Experiment gives O2Si (P3121) a volume of 12.55 Å³/atom (diffraction).
Q: What does PBE give for quartz (O2Si) (P3_121)?
A: The volume is 13.4 Å³/atom.

Task: estimate the SevenNet-l3i5 (machine-learned potential) result for TaAl (P4/mmm).
Answer: lowest optical phonon at the zone centre (negative if imaginary) 235.3 cm⁻¹